Compound  Space group  System  expt.  Theory  Result
InAl5As3P3  P3m1  -3% biaxial strain in the (0001) plane, other dimensions held  -  DD-r2SCANH  theoretical minimum direct energy gap 2.451 eV
silicon(IV) oxide  C222₁, #20  -  SiO2 (P42/mnm): optical gap = 8.75 eV (single crystal, 290 K, optical absorption threshold)  hybrid DFT (HSE06)  theoretical minimum direct energy gap 7.520 eV
In₂Hf₂O₇  C2/m, #12  with the lattice vectors of Sc₂Hf₂O₇  -  hybrid DFT (HSE06)  theoretical minimum direct energy gap 4.497 eV
sulfur(VI) oxide  Pnna, #52  -  -  hybrid DFT (HSE06)  theoretical minimum direct energy gap 4.529 eV
NaBiHf₂O₆  Imm2, #44  uniaxially strained by -2% along [001]  -  GW (G0W0@r2SCAN)  theoretical minimum direct energy gap 4.545 eV
NaKHgTe  F-43m, #216  -  -  hybrid DFT (HSE06)  theoretical minimum direct energy gap 1.890 eV
Cd3Mg3S4Te2  P3m1  -  -  DFT-PBEsol  theoretical minimum direct energy gap 0.530 eV
Li₄CuPBrCl  Imm2, #44  -  -  rev-vdW-DF2  theoretical minimum direct energy gap 1.061 eV
ScNiAs  F-43m, #216  -  -  DFT (LDA)  theoretical minimum direct energy gap 1.354 eV
Sr2CdI6  P-31m  at 4.5 GPa  -  HSE06+D3  theoretical minimum direct energy gap 3.003 eV
gallium sesquiselenide  Imm2, #44  with the lattice vectors of Ga₂S₃  unstrained Ga2Se3 (α, sphalerite, F-43m): smallest direct gap = 2.1 eV  hybrid DFT (HSE06)  theoretical minimum direct energy gap 1.940 eV
AlB2N3  I-4m2  -  -  SOGGA  theoretical minimum direct energy gap 3.325 eV
Cs₂PdS₂  Immm, #71  -  -  r2SCANh  theoretical minimum direct energy gap 2.393 eV
MgTiIrAl  F-43m, #216  +0.8% equibiaxial strain in (001)  -  DFT (r2SCAN)  theoretical minimum direct energy gap 1.450 eV
BaSrSn₂S₄  P2/m, #10  -  -  DFT-PBEsol  theoretical minimum direct energy gap 1.073 eV
Ga₃PAs₂  Cmc2₁, #36  -  -  B3LYP  theoretical minimum direct energy gap 2.099 eV
rock-salt magnesium selenide  Fm-3m, #225  uniaxially strained by -3% along [111]  unstrained MgSe (zincblende, F-43m): band gap = 4.0 eV  hybrid DFT (HSE06)  theoretical minimum direct energy gap 3.385 eV
Ge₅Si₃  Pm, #6  -  -  DFT-PBEsol  theoretical minimum direct energy gap 0.191 eV
BeZn₅Te₆  P3m1, #156  -  -  r2SCANh  theoretical minimum direct energy gap 2.565 eV
CuPt-ordered InAlP2  R3m  +2% uniaxial strain along [0001], other dimensions held  Al0.5In0.5P (alloy, F-43m): smallest direct gap = 2.61 eV (film, 6e+17 carriers per cm³, p-type cladding layer in laser structure, photoreflectance)  PBEsol0  theoretical minimum direct energy gap 2.771 eV
aluminium tetraoxycarbide  Cmc2₁, #36  uniaxially strained by +2.25% along [001]  -  TPSS  theoretical minimum direct energy gap 4.095 eV
CdBeSSe  Pmn2₁, #31  -  -  hybrid DFT (HSE06)  theoretical minimum direct energy gap 2.984 eV
montroydite (HgO)  Pnma  -  -  HSE06+D3  theoretical minimum direct energy gap 3.031 eV
Li₃Cl₂At  Imm2, #44  -1.2% equibiaxial strain in (001)  -  DFT (r2SCAN)  theoretical minimum direct energy gap 3.830 eV
zinc-blende beryllium monosulfide  F-43m, #216  -1% equibiaxial strain in (110)  -  GW (G0W0@PBEsol)  theoretical minimum direct energy gap 7.075 eV
half-Heusler TiIrSb  F-43m, #216  -  smallest direct gap = 2.4 eV (powder, diffuse reflectance)  DSH  theoretical minimum direct energy gap 2.464 eV
Ga₄PAs₂Sb  I-4, #82  uniaxially strained by -1% along [110]  -  hybrid DFT (HSE06)  theoretical minimum direct energy gap 1.149 eV; strain-induced change in total energy 0.881 meV per atom; σ_uniaxial (tensile > 0) -1.200 GPa
Be₄TeO₇  F-43m, #216  -  -  DFT (LDA)  theoretical minimum direct energy gap 1.742 eV
KTlS  P3m1  on the lattice of RbTlS  -  PBEsol+D3  theoretical minimum direct energy gap 1.602 eV
MgZnO2  R3m  -1% biaxial strain in the (0001) plane  MgZnO2 (alloy, P63mc): band gap = 4.5 eV (film)  DFT (r2SCAN)  theoretical minimum direct energy gap 1.996 eV
Rb₂AgRhF₆  Fm-3m, #225  with the lattice vectors of Cs₂AgRhF₆  -  DD-r2SCANH  theoretical minimum direct energy gap 6.116 eV
TiSi2C3  I-4m2  +1.5% uniaxial strain along [001], other dimensions held  -  hybrid DFT (HSE06)  theoretical minimum direct energy gap 1.712 eV